Simulation summary

Formula & Space group & Case & Method & Remark & Result & lab value \\
\hline
Ga10Al6PSe13S2 & Pm & close pair & r2SCAN+D4 & doubtful & E_int of the pair (< 0 for attraction) -0.159 eV & - \\
NbRh & P2/m & - & r2SCAN meta-GGA & - & volume 15.7 A^3/atom & NbRh (P4/mmm): volume 15.38 Å³/atom (diffraction) \\
Ti2CSb & R-3m & boron dopant on a carbon site, 1 in 7 & r2SCAN+SOC & - & energy of substitution 0.83 eV & - \\
MgRh2Al & P4/mmm & (110) surface, 10.6 Å film & HSE06 hybrid DFT & - & theoretical E_gap 0.00 eV & - \\
PdS & P-3m1 & neutral S vacancy, under +2% of biaxial strain in the (0001) plane, 36-atom cell, Pd-rich & DFT (PBEsol) & - & E_form 0.15 eV & - \\
ordered Cd0.75Zn0.25Se0.75Te0.25 & R3m & neutral selenium on the tellurium site, 32-atom cell & sX-LDA & - & theoretical maximum bandgap in the neighbourhood of the Fermi energy 1.209 eV; theoretical HOMO-LUMO energy gap ΔEHL 1.209 eV & - \\
MgV2O2F8 & C2/m & freestanding sheet, 2 layers & r2SCAN+D3(BJ) & - & ionization potential (IP) 10.22 eV & - \\
RuNi4Al5 & P4/mmm & (110) surface, 6.2 Å film & HSE06 hybrid DFT & - & DOS within ~0.2 eV of EF 0.381 states/eV per atom & - \\
ScI3 & R-3 & freestanding sheet, 1 layer & MACE-MPA-0+D3(BJ) (machine-learned potential) & - & ΔHf -1.54 eV per atom & - \\
ordered Ga0.5Al0.5N & Pca2_1 & - & DFT (PBEsol) & - & theoretical direct band gap 2.989 eV & - \\
Ca3Al2Si2 & Immm & (010) surface, 6.7 Å film & r2SCAN+rVV10 & - & surface energy σ 1.12 J/m^2 & - \\
Zr4O4Te3S & Cm & - & r2SCAN+D3(BJ) & - & mean separation ⟨d⟩ between tellurium and its 16 closest neighbors 3.320 Å; mean separation ⟨d⟩ between sulfur and its 16 closest neighbors 3.252 Å & - \\
ordered Hg0.4Zn0.6Se & Cm & neutral zinc on the mercury site, 30-atom cell, from the pure elements & DFT (PBEsol) & - & E_form -0.88 eV & - \\
CaTl2PbBr6 & R3 & - & DSH & - & theoretical E_gap 5.25 eV & - \\
TiPtPdAu & I-4m2 & (100) surface, 3.9 Å film & r2SCAN meta-GGA & - & surface energy σ 1.82 J/m^2 & - \\
AuSn3Sb & P21/c & (001) surface, 12.0 Å film & r2SCAN meta-GGA & - & theoretical E_gap 0.00 eV & - \\